Calculated properties

When Si (space group Ia-3) (+1% biaxial strain in the (110) plane) is calculated with SCC-DFTB (tight binding), the V/N is 18.8 Å³ per atom. In experiments on unstrained Si (Ia-3), the volume is 18.26 Å³/atom (diffraction).

When Ga3N2As (space group P3m1) is calculated with AM05, the V/N is 15.0 Å³ per atom.

When MgHfAu2 (space group Fm-3m) is calculated with DFT-HSE06, the V/N is 18.3 Å³ per atom.

When RbPdH3 (space group P6_3/mmc) is calculated with MACE-MPA-0 (machine-learned potential), the V/N is 16.2 Å³ per atom.